First-principles data

We ran DFT (PBE) on SbBN2 in Pmmn and found that its volume per atom is 12.1 Å³/atom. Experiment gives PbTiO3 (P4mm) a volume of 12.62 Å³/atom (298 K, diffraction). When macedonite (lead titanate) is calculated with PET-OMat-S+D3(BJ) (machine-learned potential), the volume per atom is 12.9 Å³/atom. When Si4GeCSn2 in Cm ((001) biaxial strain, ε = +0.75%) is calculated with DFT (PBEsol), the volume per atom is 20.8 Å³/atom. When CoAuSn8 in C222 is calculated with PW91, the volume per atom is 24.9 Å³/atom. We ran DFT (PBEsol) on MnNi2TiO6 in R3 and found that its volume per atom is 9.4 Å³/atom. We ran DFT (PBE) on boron subphosphide in R-3m and found that its volume per atom is 8.8 Å³/atom. When In3Ga2AlN6 in Cm (uniaxially strained by -0.5% along [001]) is calculated with DFT (PBE), the volume per atom is 13.6 Å³/atom. Experimentally, MnFe2Si (Fm-3m) has a volume of 10.92 Å³/atom (diffraction). When MnFe2Si in Fm-3m is calculated with DFT-LDA, the volume per atom is 10.3 Å³/atom. We ran DFT (PBE) on TaNbS5 in Pm and found that its volume per atom is 24.7 Å³/atom. We ran DFT (PBE) on BaSrZr2O6 in Imm2 and found that its volume per atom is 14.7 Å³/atom. When Fe3CoNi2 in Pmmm (at 2.5 GPa) is calculated with CHGNet 0.3.0 (machine-learned potential), the volume per atom is 10.9 Å³/atom. We ran r2SCAN meta-GGA on RbLuPI in R3m (at 4 GPa) and found that its volume per atom is 29.6 Å³/atom.